First-principles data

At the r2SCAN+rVV10 level, Sr3GeO (Pnma) shows a volume of 25.4 Å³ per atom. Measurements on Sr3GeO (Pnma) find a volume of 25.73 Å³/atom (diffraction).

At the r2SCAN+rVV10 level, Rb2TlBr5 (I4mm) shows a volume of 38.3 Å³ per atom.